Computed values

rock-salt PbTe (Fm-3m), (001) slab, 9.6 Å film; DFT (r2SCAN) (remark: doubtful: it includes the strain energy of another functional's geometry); surface energy: 0.2 J/m²
Hf2Zr2MoC5 (R-3m), neutral carbon vacancy (V_C) (next to 3 Hf and 3 Mo), 30-atom cell; DFT-PBEsol (remark: doubtful: the k-mesh, or the interpolation on it, may be too coarse); density of states within about 0.4 eV of the Fermi level: 0.235 states/eV per atom
2H-SnS2, 2D sheet, 3 layers; PBE+D3(BJ); ionization potential: 6.7 eV [measured: SnS2 (P-3m1): ionisation energy = 6.44 eV (single crystal, 300 K, slight surface contamination, possible band bending, XPS)]
L10 NiFe, (110) slab, 7.1 Å film; DFT-PBEsol; net moment: 1.7 μB per atom
alpha-GeS; DFT-PBE; calculated smallest direct gap: 1.165 eV [measured: smallest direct gap = 1.6 eV (single crystal, room-temperature absorption)]
Ni2GaAs (Pmc21), (010) surface, 17.4 Å film; DFT-PBEsol; work function: 4.4 eV
GaAl, (10-10)-oriented film, about 8 Å thick ({211} on the underlying cubic axes); DFT-PBEsol; lattice constant a: 2.866 Å; lattice constant b: 14.32 Å; mean distance to the nearest neighbour: 2.761 Å; height between the outermost atoms: 7.266 Å
1T-TiSe2; PBE+D3(BJ); density of states within about 0.4 eV of the Fermi level: 0.320 states/eV per atom
K2Sn2CTe (P3m1), (11-20) slab, 5.7 Å film; DFT (LDA) (remark: doubtful: it includes the strain energy of another functional's geometry); surface energy: 0.2 J/m²
MgZn3O4 (Pm-3m), neutral magnesium vacancy (V_Mg), 32-atom cell, from the pure elements; MACE-MPA-0 (machine-learned potential); defect formation energy: 6.0 eV
zinc-blende SiGe, (110) slab, 11.8 Å film, hydrogen-capped; optB88-vdW (remark: doubtful: it includes the strain energy of another functional's geometry); surface energy relative to the bulk and H2 molecules: 0.267 J/m²
CoCuAl (F-43m), (110) slab, 9.7 Å film; DFT-PBEsol; work function: 4.5 eV
SnSSe (I41md), (110) slab, 5.3 Å film; hybrid DFT (HSE06); calculated smallest direct gap: 1.960 eV
SnGe4SeTe4 (Cm), neutral tellurium vacancy (V_Te) (site 4 of 4), 30-atom cell; DFT (r2SCAN); net spin moment of the cell: 0.000 μB; largest spin moment on one atom: 0.000 μB
SrAlSnH (P3m1), (11-20) slab, 4.5 Å film; hybrid DFT (HSE06); calculated smallest direct gap: 1.406 eV
GaAl3As4 (Pm); DFT-PBE; lattice constant a: 6.657 Å; lattice constant b: 4.047 Å; lattice constant c: 7.007 Å